First-principles data

| compound | space group | case | measured | functional | remark | result |
|---|---|---|---|---|---|---|
| YCoB4 | Pbam | - | - | DFT-PBE | - | maximum local spin moment 0.000 μB |
| CoMg$_3$Si$_2$O$_8$ | Pmc2$_1$ | - | - | DFT-PBEsol | - | maximum local spin moment 2.592 μB |
| Mn$_3$MgLi$_2$O$_8$ | R$\bar{3}$m | - | Mn3MgLi2O8 (cation-ordered cubic spinel, P4332): ordered moment 3 μB (powder, for Mn, 1.8 K, SQUID magnetisation isotherm up to 7 T) | DFT-r2SCAN | - | maximum local spin moment 2.940 μB |
| SnMn$_2$NaF$_9$ | C2/c | - | - | PBE+U | - | maximum local spin moment 3.880 μB |
| Mn$_5$IrBa$_6$O$_{18}$ | P3m1 | - | - | PBE+U | - | maximum local spin moment 3.990 μB |
| siderite (iron carbonate) | R$\bar{3}$c | - | ordered moment 5 μB (calcite type, for Fe, neutron diffraction) | DFT-HSE06 | - | maximum local spin moment 3.704 μB |
| TiCaCl$_5$ | C2/c | uniaxial [001] strain of +0.75% | - | DFT-PBEsol | - | maximum local spin moment 0.762 μB; E$_{strained}$ − E$_{unstrained}$ 0.141 meV atom⁻¹; uniaxial stress (tension positive) 0.457 GPa |
| Sr4Ni6WO16 | Fmm2 | - | - | PBE+U | - | maximum local spin moment 2.040 μB |
| MnZnO3 | R32 | -3% biaxial strain in the (0001) plane | - | DFT-r2SCAN | - | maximum local spin moment 2.396 μB |
| SrLuFe2O5 | Pmma | - | - | DFT-r2SCAN | - | maximum local spin moment 3.910 μB |
| EuTiO3 | I4/mcm | -1.2% biaxial strain in the (001) plane | - | DFT (LDA) | - | maximum local spin moment 6.440 μB; E$_{strained}$ − E$_{unstrained}$ 3.522 meV atom⁻¹; ⟨σ$_∥$⟩ (tension positive) -4.355 GPa |
| TaVO$_4$ | Cmc2$_1$ | under an applied pressure of 10 GPa | - | DFT-PBEsol | - | maximum local spin moment 1.860 μB |
| zincochromite (zinc chromite) | - | - | - | DFT-r2SCAN | not the ground state | maximum local spin moment 2.452 μB |
| MnS | I-4m2 | -2.25% biaxial strain in the (001) plane, other dimensions held | unstrained MnS (α, Fm-3m): ordered moment 5 μB (for Mn, 4.2 K) | DFT-PBEsol | - | maximum local spin moment 3.795 μB |
| FeCoCr4O8 | Imm2 | - | - | DFT-r2SCAN | - | maximum local spin moment 3.600 μB |
| Hf6Ni7Ga8Al8 | Fm-3m | - | - | DFT-PBE | - | maximum local spin moment 0.000 μB |
| NbVBa$_2$O$_6$ | P4/mmm | - | - | DFT-PBE | doubtful | maximum local spin moment 1.337 μB |
| NiFeBa$_3$O$_6$ | R$\bar{3}$c | - | - | DFT-r2SCAN | - | maximum local spin moment 4.050 μB |
| Na3IrMn2O6 | C2/m | - | - | DFT-r2SCAN | - | maximum local spin moment 4.200 μB |
| V$_3$Na$_2$Cl$_8$ | R$\bar{3}$m | - | - | DFT (LDA) | not the ground state | maximum local spin moment 2.606 μB |
| hexagonal rubidium nickel fluoride | - | - | - | PBE+U | - | maximum local spin moment 1.830 μB |
| MnBaSb$_2$ | I4/mmm | - | ordered moment 3.95 μB (for Mn, at 4 K, by neutron diffraction, on a single crystal) | DFT-r2SCAN | - | maximum local spin moment 4.111 μB |
| CrInO$_3$ | R3c | -1% (11$\bar{2}$0) biaxial strain | CrInO3 (Pnma): ordered moment 2.5 μB (for Cr, at 1.5 K, by neutron diffraction, on a polycrystal) | DFT-PBE | - | maximum local spin moment 2.699 μB; E$_{strained}$ − E$_{unstrained}$ 2.052 meV atom⁻¹; ⟨σ$_∥$⟩ (tension positive) -2.760 GPa |
| NiFeCs$_2$F$_6$ | R3m | - | - | PBE+U | - | maximum local spin moment 3.780 μB |
| FeTlCs$_2$F$_6$ | Fm$\bar{3}$m | - | - | DFT-r2SCAN | - | maximum local spin moment 4.239 μB |
| CdCl2-type nickel chloride | - | under an applied pressure of 3 GPa | NiCl2 (CdCl2 type, R-3m) at ambient pressure: ordered moment 2.11 μB (for Ni) | DFT-PBEsol | - | maximum local spin moment 1.440 μB |
| NaGdO2 | I41/amd | - | - | DFT-PBEsol | - | maximum local spin moment 6.895 μB |
| vanadium(III) bromide | - | ultrathin sheet, biaxial in-plane strain ε = +0.5% | - | DFT-PBEsol | - | maximum local spin moment 1.836 μB |
| LiPCrO$_4$ | Pnma | - | - | PBE+U | - | maximum local spin moment 3.750 μB |
| TiNbHf$_2$O$_8$ | I$\bar{4}$2m | - | - | WC | - | maximum local spin moment 0.753 μB |
| WVS2Se2 | No. 187 | - | - | r2SCAN+rVV10 | - | maximum local spin moment 1.074 μB |
| LiFe3F7 | C2/c | - | - | DFT-r2SCAN | - | maximum local spin moment 3.710 μB |